{"compound": "WSi2N4", "space_group": "P63/mmc", "system": "interstitial H", "method": "the study of a defect (r2SCAN+rVV10, against HSE06's band edges)", "ΔEf of the defect at midgap under optimal growth conditions for its formation [eV]": 2.08}
{"compound": "Pt2B", "space_group": "P-3m1", "system": "(0001) surface", "method": "vdW-DF-cx", "E_vac − EF [eV]": 5.44}
{"compound": "YPd₂Ga", "space_group": "Pnma", "method": "DFT (r2SCAN)", "computed bandgap energy [eV]": 0.00}
{"compound": "Li₃Zr₂Ir₄Te₁₂", "space_group": "Pm", "method": "r2SCAN+rVV10", "modulus of rigidity [GPa]": 31, "Young's modulus [GPa]": 77}
{"compound": "SrPd2As2", "space_group": "I4/mmm", "system": "interstitial H", "method": "DFT (PBEsol)", "Eb of one added H atom [eV]": -0.66, "effective volume of one added hydrogen atom [Å³]": 3.9, "change in total magnetization of the cell upon insertion of one H atom [μB]": 0.00}
{"compound": "Li₂CaTiO₄", "space_group": "I4̄2m", "method": "r2SCAN+U", "calculated density [g cm⁻³]": 3.09, "energy relative to competing phases [meV per atom]": 33}
{"compound": "NiV2O6", "space_group": "P-1", "system": "(010) surface", "method": "r2SCAN+U", "surface energy [J/m^2]": 0.52}
{"compound": "Mg₃Sc₄N₆", "space_group": "R3̄m", "method": "DFT (r2SCAN)", "ΔEf [eV per atom]": -1.50}
{"compound": "ScZr₃N", "space_group": "Pm3̄m", "system": "neutral N monovacancy, N-rich", "method": "DFT (r2SCAN)", "ΔEf [eV]": 4.27}
{"compound": "Tm₂YSiO₅N", "space_group": "Cmc2₁", "method": "DFT (r2SCAN)", "ΔEf [eV per atom]": -3.41}
{"compound": "GeAs", "space_group": "Cmce", "method": "hybrid DFT (HSE06)", "computed direct band gap [eV]": 1.64, "computed band gap including spin-orbit coupling [eV]": 1.54, "expt.": "GeAs (monoclinic layered, C2/m): band gap = 0.8 eV (single crystal, 77 K, scanning tunnelling spectroscopy)"}
{"compound": "ScZrN₂", "space_group": "P4/mmm", "method": "DFT (r2SCAN)", "total magnetic moment per atom [μB per atom]": 0.00}
{"compound": "TaV2Ge2C2", "space_group": "P-3m1", "method": "DFT (PBEsol)", "average volume per atom [Å^3/atom]": 12.5}
{"compound": "Lu2Sn2O7", "space_group": "Fd-3m", "system": "(110) surface", "method": "DFT (r2SCAN)", "surface energy [J/m^2]": 2.03}
{"compound": "Ni₁₂Si", "space_group": "Im3̄", "method": "DFT (r2SCAN)", "average volume per atom [Å^3/atom]": 10.8}
{"compound": "MgAlGeN₃ (010) surface", "space_group": "Cc", "method": "DFT (r2SCAN)", "ionisation energy I at the semilocal level [eV]": 5.82, "semi-local DFT electron affinity (EA) [eV]": 2.05}
{"compound": "Al", "space_group": "P-3m1", "method": "DFT (r2SCAN)", "modulus of rigidity [GPa]": 26, "Young's modulus [GPa]": 69, "expt.": "Al (Fm-3m): shear modulus = 25 GPa (approximate); Al (fcc, Fm-3m): Young's modulus = 70 GPa"}
{"compound": "Zr₃Ni₃InSb₂", "space_group": "Imm2", "method": "DFT-LDA", "total magnetic moment per atom [μB per atom]": 0.00}
{"compound": "GeSb₂O₆", "space_group": "P312", "method": "r2SCAN+rVV10", "modulus of rigidity [GPa]": 70, "Young's modulus [GPa]": 183}
{"compound": "CoPt₂Al₂ (001) surface", "space_group": "I4/mmm", "system": "no spin", "method": "DFT (PBEsol)", "E_vac − EF [eV]": 5.45}
{"compound": "Sr₂Zr₃N₅", "space_group": "R3̄m", "method": "DFT (r2SCAN)", "surface energy of the most stable facet and termination [J/m^2]": 0.97, "Φ (lowest-energy face, lowest-energy termination) [eV]": 1.67}
{"compound": "BiP₉", "space_group": "P2₁/m", "method": "hybrid DFT (HSE06)", "computed direct band gap [eV]": 1.75, "computed band gap including spin-orbit coupling [eV]": 1.71}
{"compound": "Cd₂GeS₄", "space_group": "Fd3̄m", "method": "DFT (r2SCAN)", "computed direct band gap [eV]": 0.10}
{"compound": "LiSr₄BiTe₃", "space_group": "Pbcm", "method": "r2SCAN+rVV10", "ΔEf [eV per atom]": -1.66}
{"compound": "NiCr3Ru4(BO3)8", "space_group": "P1", "method": "DFT (r2SCAN)", "ΔEf [eV per atom]": -2.06}
{"compound": "CdSnBr₄", "space_group": "C2/m", "method": "hybrid DFT (HSE06)", "computed bandgap energy [eV]": 2.96}
{"compound": "Mg₂PN₃", "space_group": "Cmc2₁", "method": "r2SCAN+rVV10", "modulus of rigidity [GPa]": 94, "Young's modulus [GPa]": 237}
{"compound": "Nb₈Si₁₁As₅", "space_group": "Amm2", "method": "DFT (r2SCAN)", "average volume per atom [Å^3/atom]": 15.8}
{"compound": "Rb₄CrSe₄ (110) surface", "space_group": "P4₂/nmc", "system": "slab: large", "method": "the study of adsorption in HSE06+D4 (starting from r2SCAN+rVV10's structures)", "adsorption energy of hydrogen from HSE06 with the D4 dispersion correction [eV]": 0.00}
{"compound": "HoNi₆Pt₂₄Pb", "space_group": "P4/mmm", "method": "DFT (r2SCAN)", "calculated density [g cm⁻³]": 18.57, "density of states at the Fermi level [per eV per atom]": 0.90}
{"compound": "Zn₈Ti₁₂N₉", "space_group": "P1̄", "method": "DFT (r2SCAN)", "modulus of rigidity [GPa]": 84, "Young's modulus [GPa]": 213}
{"compound": "Ba₃Ti₁₄N₂₁", "space_group": "R3", "method": "DFT (r2SCAN)", "total magnetic moment per atom [μB per atom]": 0.00}